DFT results

CV2 (P-3m1), -2.4% uniaxial strain along [0001] / GGA-PBEsol / volume per atom 10 Å^3/atom; vs expt.: unstrained CV2 (Pbcn): volume = 10.99 Å³/atom (diffraction)
La2Pt3ZnSb4 (P-4m2) / MACE-MPA-0 (machine-learned potential) / volume per atom 23 Å^3/atom
trigonal SnPb₂Se₃ (P3̄m1) / MACE-MPA-0 (machine-learned potential) / volume per atom 29 Å^3/atom
monoclinic SnCd₂Se₃S (Cm), +1.2% uniaxial strain along [001] / GGA-PBEsol / volume per atom 28 Å^3/atom
orthorhombic Pb₃BeS₃Se (Pmmm) / PET-MAD-S 1.6 (machine-learned potential) / volume per atom 24 Å^3/atom
Ta6CuP2 (P-62m) / GGA-PBEsol / volume per atom 16 Å^3/atom
monoclinic silver tetrachloroaurate (C2/m), +4.5% uniaxial strain along [001] / HSE06+D3 / volume per atom 28 Å^3/atom; vs expt.: unstrained AgAuCl4 (C2/c): volume = 24.88 Å³/atom (diffraction)
orthorhombic ordered Zr₀.₅Ti₀.₅Si (Pmm2) / GGA-PBEsol / volume per atom 16 Å^3/atom
rhombohedral ZrAl₂SrO₆ (R32) / GGA-PBEsol / volume per atom 10 Å^3/atom
FePt6In (P4/mmm) / r²SCAN / volume per atom 15 Å^3/atom
orthorhombic Ir₃Ru₂NiBa₃As₆ (F222) / MACE-MPA-0 (machine-learned potential) / volume per atom 22 Å^3/atom
cubic In₂Pu (Fd3̄m) / r²SCAN / volume per atom 26 Å^3/atom
trigonal arsenic(II) sulfide (P3̄m1) / r²SCAN+D3(BJ) / volume per atom 21 Å^3/atom; vs expt.: AsS (P21/c): volume = 25.00 Å³/atom (293 K, diffraction)
orthorhombic SnGaZnSb₃ (Imm2) / r²SCAN / volume per atom 31 Å^3/atom
tetragonal InZn₂FeN (P4/mmm) / PET-OMat-S (machine-learned potential) (remark: not the ground state) / volume per atom 14 Å^3/atom
orthorhombic Al₃NiCo (Imm2), +1% biaxial strain in the (100) plane / PET-OMat-S (machine-learned potential) / volume per atom 13 Å^3/atom
tetragonal GaSc₅Te₄ (I4/m), at 0.5 GPa / r²SCAN / volume per atom 25 Å^3/atom
rhombohedral ordered Hg₀.₄Cd₀.₆Te (R3m) / HSE / volume per atom 35 Å^3/atom
monoclinic Y₃GeS₂ (C2/c) / MACE-MPA-0 (machine-learned potential) / volume per atom 23 Å^3/atom
tetragonal In₁₂NiCo (I4/mmm) / GGA-PBEsol / volume per atom 23 Å^3/atom
V2RuIrRh8 (C2/m) / SevenNet-0 (machine-learned potential) / volume per atom 14 Å^3/atom
rhombohedral SnTiHfS₆ (R3̄) / r²SCAN+rVV10 / volume per atom 22 Å^3/atom
tetragonal SbPSe (P4/nmm) / rVV10 / volume per atom 24 Å^3/atom
tetragonal In₃AuP₂Te₂ (P4̄m2) / r²SCAN / volume per atom 29 Å^3/atom
orthorhombic manganese ditelluride (Cmce), +1.6% biaxial strain in the (001) plane / DFT-LDA / volume per atom 24 Å^3/atom; vs expt.: unstrained MnTe2 (Pa-3): volume = 27.89 Å³/atom (diffraction)
trigonal PtTiSe₂Te₂ (P3m1) / rev-vdW-DF2 / volume per atom 24 Å^3/atom
cubic CuPt₇ (Fm3̄m) / MEAM (force field) / volume per atom 15 Å^3/atom; vs expt.: volume = 14.77 Å³/atom (diffraction)
hexagonal AlAu₂Zr (P6₃/mmc), -0.8% biaxial strain in the (0001) plane / SOGGA / volume per atom 18 Å^3/atom
rhombohedral ordered Cd₀.₃₇₅Mg₀.₆₂₅Se₀.₅Te₀.₅ (R3m) / PET-OMat-S (machine-learned potential) / volume per atom 31 Å^3/atom
tetragonal GaMoNb₄ (P4/mcc) / MACE-MPA-0 (machine-learned potential) / volume per atom 18 Å^3/atom
orthorhombic PtSc₃ (Cmcm) / GGA-PBEsol / volume per atom 21 Å^3/atom
PdNi3B2 (Fmm2), -1% uniaxial strain along [100] / BEEF-vdW / volume per atom 10 Å^3/atom